DFT results

We ran SevenNet-l3i5 (machine-learned potential) on rhombohedral SrAl2PbO6 [R32, #155] and found that its volume is 11.0 Å³/atom.
When Pt2MoS4Se2 [P-6m2] is calculated with DFT-r2SCAN, the density of states within about 0.2 eV of the Fermi level is 0.415 states/eV per atom.
We ran rev-vdW-DF2 on dimorphite (tetraarsenic trisulfide) [Pnma, #62] (-0.5% isotropic strain within the (001) plane) and found that its mean electron mass is 0.80 m_e.
When tetragonal Fe2InSi [P4/mmm, #123] (ferromagnetic configuration) is calculated with PBEsol+SOC, the net moment is 0.35 μB/atom.
We ran PET-MAD-S 1.6 (machine-learned potential) on monoclinic BaAgF6 [C2/m, #12] and found that its lowest optical phonon at the zone centre (negative if imaginary) is -56.12 cm⁻¹.
We ran DFT-HSE06 on rhombohedral Lu3IrO6 [R-3, #148] and found that its theoretical band gap is 3.95 eV.
When orthorhombic LaMnPd [Pnma, #62] is calculated with DFT-PBE, the volume is 22.3 Å³/atom.
We ran DFT-HSE06 on monoclinic ordered TiI2.5Br0.5 [Cm, #8] and found that its theoretical band gap is 2.14 eV.
We ran PET-OMat-S+D3(BJ) (machine-learned potential) on famatinite-type In0.75Ga0.25As [I-42m, #121] and found that its elastic constant C44 is 35.01 GPa, its Poisson's ratio (Hill average) is 0.296, its Vickers hardness (empirical estimate) is 3.942 GPa, its longitudinal speed of sound in a polycrystal is 4.056 km/s, its transverse speed of sound in a polycrystal is 2.185 km/s and its elastic Debye temperature is 241.8 K.
When triclinic Pd2Au5AgHg [P-1, #2] (P-1 configuration, 0% heteroatomic pairs) is calculated with DFT-PBEsol, the theoretical band gap is 0.00 eV.
We ran DFT-r2SCAN on cubic Sc2IrCu [Fm-3m, #225] and found that its theoretical band gap is 0.00 eV.
When tetragonal Pb4Rh2Au2CN [I4/mmm, #139] is calculated with r2SCAN+SOC (remark: doubtful), the density of states within about 0.2 eV of the Fermi level is 0.396 states/eV per atom.
We ran DFT-HSE06 on orthorhombic ordered Mg0.4Zn0.6Se [Imm2, #44] and found that its theoretical band gap is 2.77 eV.
When orthorhombic BaIr2In5 [Immm, #71] is calculated with BEEF-vdW, the theoretical band gap is 0.00 eV.
When crystalline borazine (BNH2) (at 2 GPa) is calculated with rVV10, the theoretical smallest direct gap is 4.997 eV.
Experiment gives Bi2Se3 (R-3m) a formation enthalpy of -139 kJ/mol (at 298 K, by electromotive force measurements). We ran HSE06+D3(BJ) on trigonal bismuth selenide (Bi2Se3) [P-3m1, #164] and found that its energy of formation is -0.41 eV/atom.
We ran DFT-HSE06 on WRh2Co [Ama2] (remark: doubtful) and found that its volume is 13.4 Å³/atom.
When triclinic Pd2CoNiSb8 [P-1, #2] (+0.75% isotropic strain within the (001) plane) is calculated with DFT-HSE06, the volume is 21.5 Å³/atom.
As measured, ZnS (P63mc) has a = 3.82, c = 24.96 Å (8H). As measured, ZnS (wurtzite 2H, P63mc) has a density of 4.09 g/cm³ (X-ray density). We ran DFT-HSE06 on 8H-zinc sulfide (initially P63mc) and found that its lattice constant a is 3.833 Å, its lattice constant c is 25.06 Å, its density is 4.058 g/cm³, its mean distance to the nearest neighbour is 2.348 Å and its shortest distance from Zn to another atom is 2.347 Å.
When elpasolite Cs2KInF6 [Fm-3m, #225] is calculated with AM05+SOC, the theoretical smallest direct gap is 5.792 eV.
When hexagonal Te2Se [P6_3mc, #186] (initially P63mc) is calculated with PET-MAD-S 1.6 (machine-learned potential) (remark: doubtful: it includes the strain energy of another functional's geometry), the energy of formation is 0.03 eV/atom.
When PtCdIn [P4/nmm] is calculated with DFT-HSE06, the theoretical band gap is 0.00 eV.
When monoclinic Mn7Ga2O6 [C2/m, #12] is calculated with PET-OMat-S (machine-learned potential), the bulk modulus is 53 GPa.
When monoclinic Cu8AgAu [P2/m, #10] is calculated with DFT-HSE06, the energy of formation is 0.05 eV/atom.